Within r2SCAN, Fe2Mn in #63 is found to have a mean atomic volume of 10.1 Å³/atom.
Experiment gives Cr2P (Imm2) a volume of 12.10 Å³/atom (diffraction). Cr2P in #225 was studied in HSE06 (remark: doubtful), where its mean atomic volume equals 15.1 Å³/atom.
Cu3SbTe4 in I-42m (+2% biaxial strain in the (001) plane) was studied in PBEsol, where its mean atomic volume equals 27.5 Å³/atom.
Ca2PbI6 in #162 was studied in PET-OMat-S+D3(BJ) (machine-learned potential), where its mean atomic volume equals 40.3 Å³/atom.
Sr2Pd4As3Bi in #115 was studied in SOGGA, where its mean atomic volume equals 20.5 Å³/atom.
MoAu in #221 was studied in PBEsol, where its mean atomic volume equals 16.3 Å³/atom.
Within MACE-MPA-0+D3(BJ) (machine-learned potential), CH4N2Se in #129 (remark: doubtful: it relaxed to a cell whose proportions differ from the given one's by over 8%) is found to have a mean atomic volume of 11.9 Å³/atom.
Within r2SCAN, Sc3InO in #221 is found to have a mean atomic volume of 17.5 Å³/atom.
Within r2SCAN, Ti5Ni6Cu in #71 is found to have a mean atomic volume of 13.0 Å³/atom.
Ti7Ru in #139 was studied in PBEsol, where its mean atomic volume equals 15.8 Å³/atom.
In the lab, unstrained PdTe2 (P-3m1) shows a volume of 23.90 Å³/atom (113 K, diffraction). 1T-PdTe2 (under biaxial strain of +3% in the (10-10) plane) was studied in r2SCAN, where its mean atomic volume equals 26.1 Å³/atom.
When GeBr4 (P21/c) at ambient pressure is measured, the volume is 34.68 Å³/atom (93 K, diffraction). Within r²SCAN+D3(BJ), GeBr4 in #15 (pressurized to 8 GPa) is found to have a mean atomic volume of 24.5 Å³/atom.
MnFeCu2Te4 in #111 was studied in PBEsol, where its mean atomic volume equals 23.4 Å³/atom.
Within r2SCAN, Zn4Hg3Se3Te4 in #160 (under biaxial strain of -1% in the (0001) plane) is found to have a mean atomic volume of 28.5 Å³/atom.
Pu2C3-type Y2C3 (pressurized to 16 GPa) was studied in r2SCAN, where its mean atomic volume equals 12.6 Å³/atom.
HfNbTaTiC4 in P-1 (-1.6% biaxial strain in the (100) plane) was studied in PET-MAD-S 1.6 (machine-learned potential), where its mean atomic volume equals 11.0 Å³/atom.
Within MACE-MPA-0 (machine-learned potential), CoNi3Al2 in #99 is found to have a mean atomic volume of 11.6 Å³/atom.
Within PBEsol0, AgBr3 in #166 is found to have a mean atomic volume of 30.4 Å³/atom.
SrLaAgZn in #6 (Pm-ordered, unlike-pair fraction 75%) was studied in PET-MAD-S 1.6 (machine-learned potential), where its mean atomic volume equals 29.1 Å³/atom.
Within LDA, Ti4CdSiC2 in #187 is found to have a mean atomic volume of 13.2 Å³/atom.
Ru3Mo4 in #139 was studied in MACE-MPA-0 (machine-learned potential) (remark: doubtful: it relaxed to a cell whose proportions differ from the given one's by over 8%), where its mean atomic volume equals 14.9 Å³/atom.
Sr2PtGe in R3m was studied in MACE-MPA-0 (machine-learned potential), where its mean atomic volume equals 33.3 Å³/atom.
Within PET-OMat-S+D3(BJ) (machine-learned potential), Cu2HgSnSSe3 in #8 (-1.5% axial strain in the [001] direction) is found to have a mean atomic volume of 23.4 Å³/atom.
Within rev-vdW-DF2, Bi4Te3 in R-3m is found to have a mean atomic volume of 35.0 Å³/atom.
K2HfHF5 in #38 was studied in HSE06, where its mean atomic volume equals 13.5 Å³/atom.
Within PET-OMAD-S (machine-learned potential), Mg4In4Ge in #8 is found to have a mean atomic volume of 22.4 Å³/atom.
Ag3Rh3Ir6Al4 in #8 was studied in PET-OMAD-S (machine-learned potential), where its mean atomic volume equals 14.3 Å³/atom.
Hf3TiTa4Si4 in #38 was studied in PET-OMat-S (machine-learned potential), where its mean atomic volume equals 17.7 Å³/atom.
Within LDA, Li9NSe3 in Pm-3m is found to have a mean atomic volume of 13.3 Å³/atom.
Within MACE-MPA-0 (machine-learned potential), CoPdS2 in #187 is found to have a mean atomic volume of 15.2 Å³/atom.
In experiments on unstrained ZnTe (F-43m), the volume is 28.08 Å³/atom (diffraction). ZnTe in #181 (under biaxial strain of -3.6% in the (11-20) plane) was studied in r2SCAN, where its mean atomic volume equals 24.8 Å³/atom.
Cu2In2Te3S in #5 (+2.4% axial strain in the [001] direction) was studied in PBEsol, where its mean atomic volume equals 27.3 Å³/atom.